First-principles data

Q: What does SevenNet-l3i5+D3(BJ) (machine-learned potential) give for magnesium telluride [F-43m, #216]?
A: The cell volume per atom is 33.0 Å³ per atom.
As measured, MgTe (P63mc) has a volume of 32.42 Å³/atom (diffraction).

Q: What does r2SCAN give for a neutral Sb vacancy in FrSbO3 [P-1] (30-atom cell) (remark: doubtful: the cell isn't fully relaxed)?
A: The total spin magnetic moment of the cell is 5 μ_B and the maximum atom-resolved spin moment is 0.738 μ_B.

Q: What does TASK give for a (001) film of CeTeCl (about 8 Å thick)?
A: The work function φ is 4.94 eV.

Task: estimate the HSE06 result for a neutral vacancy on the Ga sublattice in ScHfPd4Ga2 [P-6m2, #187] (32-atom cell).
Answer: density of electronic states g(E) within roughly 0.4 eV on either side of the Fermi level 0.436 states/eV per atom

Q: What does PBEsol give for the (0 0 1) surface of SrPd5Bi2 [Immm, #71] (11.5 Å film)?
A: The density of electronic states g(E) within roughly 0.2 eV on either side of the Fermi level is 0.667 states/eV per atom.

Task: estimate the PBEsol result for Mg2HgZnS4 [I-42m].
Answer: cell volume per atom 22.3 Å³ per atom

Q: What does HSE12s give for Ta2Ag [P-1]?
A: The calculated band-gap energy is 0.00 eV.

Q: What does r2SCAN give for the (311) surface of L12 Fe3Ga [Pm-3m] (6.5 Å film)?
A: The work function φ is 4.38 eV.

Task: estimate the HSE06 result for MnPdNiGa [I-4m2, #119] (remark: doubtful: it relaxed to a cell whose proportions differ from the given one's by over 8%).
Answer: density of electronic states g(E) within roughly 0.4 eV on either side of the Fermi level 0.256 states/eV per atom, spin polarisation of the electronic states near the Fermi level 2.13 % and maximum atom-resolved spin moment 4.261 μ_B

Task: estimate the HSE06 result for MgHf2C [P63/mmc, #194].
Answer: density of electronic states g(E) within roughly 0.4 eV on either side of the Fermi level 0.471 states/eV per atom

Q: What does MS1 give for substitutional Ir on the Ag site in CuAl2-type AgIn2 (1 in 8) (remark: doubtful: it includes the strain energy of another functional's geometry)?
A: The substitution energy E_sub is -0.25 eV.

Task: estimate the HSE06 result for a neutral vacancy on the F sublattice (next to 2 V) in Rb2VF4 [I4/mmm, #139] (28-atom cell, from the pure elements) (remark: doubtful: it includes the strain energy of another functional's geometry).
Answer: defect formation enthalpy ΔHf 6.47 eV

Task: estimate the r2SCAN+rVV10 result for the (10-10) surface of LiYCu2P2 [P-3m1, #164] (3.4 Å film).
Answer: surface formation energy 1.78 J/m²

Q: What does r2SCAN give for the (1 1 0) surface of Heusler YAu2In [Fm-3m, #225] (4.9 Å film)?
A: The work function φ is 3.99 eV.

Q: What does HSE06+D3(BJ) give for a 2D slab of Hf2Sn3Se10 [C2/m, #12] (1 layer) (remark: doubtful)?
A: The calculated lowest direct bandgap is 1.120 eV.

Task: estimate the PBEsol result for PdTl2Cl6 [Fm-3m, #225].
Answer: CBM effective mass 0.54 mₑ

Q: What does HSE06 give for Ca3MgO4 [P4/mmm]?
A: The calculated widest band gap in the vicinity of the Fermi level is 5.483 eV and the calculated E_LUMO − E_HOMO is 5.483 eV.

Q: What does r2SCAN give for Y3Sc3RhPb2 [P-62m, #189]?
A: The cell volume per atom is 25.5 Å³ per atom.

Task: estimate the r2SCAN result for a neutral B interstitial in BaNi2Ga2 [Cmcm] (30-atom cell).
Answer: density of electronic states g(E) within roughly 0.4 eV on either side of the Fermi level 0.567 states/eV per atom

Task: estimate the LDA result for the (1 0 0) surface of ZrPd3 [I4/mmm, #139] (7.9 Å film) (remark: doubtful: it includes the strain energy of another functional's geometry).
Answer: surface formation energy 2.29 J/m²

Q: What does PET-OMat-S (machine-learned potential) give for substitutional Hg on the B site in cubic boron monoarsenide (1 in 16)?
A: The substitution energy E_sub is 2.99 eV.

Task: estimate the LDA result for Ca2Pb2TeS3 [I4/mmm, #139] (remark: doubtful: it includes the strain energy of another functional's geometry).
Answer: enthalpy of formation -1.26 eV/atom

Q: What does PET-OMat-S (machine-learned potential) give for NaCaClBr2 [Cmcm, #63]?
A: The softest optical mode frequency at q = 0 (negative if unstable) is 23.54 cm⁻¹.

Task: estimate the DD-r2SCANH result for substitutional S on the Cl site (site 2 of 2) in Cs4Cl3Br [Cmmm, #65] (1 in 12).
Answer: calculated E_LUMO − E_HOMO 4.669 eV, total spin magnetic moment of the cell 1 μ_B and maximum atom-resolved spin moment 0.515 μ_B

Q: What does HSE06 give for a neutral vacancy on the C sublattice (site 1 of 2) in Y8C4Bi [C2/m, #12] (26-atom cell)?
A: The density of electronic states g(E) within roughly 0.4 eV on either side of the Fermi level is 0.637 states/eV per atom.

Q: What does HSE06 give for substitutional vanadium on the Mo site in β-Mn-type Mo3Al2C (1 in 12) (remark: doubtful: the cells may differ in a second way, such as a distortion that only some of them made, so their differences needn't come from the stated change)?
A: The substitution energy E_sub is -0.95 eV.

Q: What does HISS give for a neutral O vacancy (next to 3 Pd) in a sheet of Pd2GeO6 (27-atom cell)?
A: The calculated widest band gap in the vicinity of the Fermi level is 1.819 eV and the calculated E_LUMO − E_HOMO is 1.819 eV.

Task: estimate the TPSS result for Bi5Sb3O14 [P-1] (remark: doubtful: it includes the strain energy of another functional's geometry).
Answer: mixing enthalpy with respect to P-1 Bi4O7 and P-1 Sb4O7 -39.95 meV per atom

Q: What does PET-OMat-S (machine-learned potential) give for Zn2Cu3NiSe8 [Imm2, #44]?
A: The enthalpy of formation is -0.15 eV/atom.

Q: What does r2SCAN give for Sc4C3 [I-43d, #220]?
A: The CBM effective mass is 0.19 mₑ.

Task: estimate the PBEsol result for the (11-20) surface of Ta2VO6 [P-31m, #162] (5.2 Å film).
Answer: surface formation energy 1.24 J/m²

Q: What does r2SCAN give for substitutional Sn on the In site (site 2 of 5) in Sr2MgIn7 [P-4m2, #115] (1 in 28)?
A: The a is 4.808 Å, the lattice parameter c is 12.40 Å, the mean dopant–neighbour distance over the 4 closest atoms is 2.984 Å and the change in cell volume per atom is 0.172 %.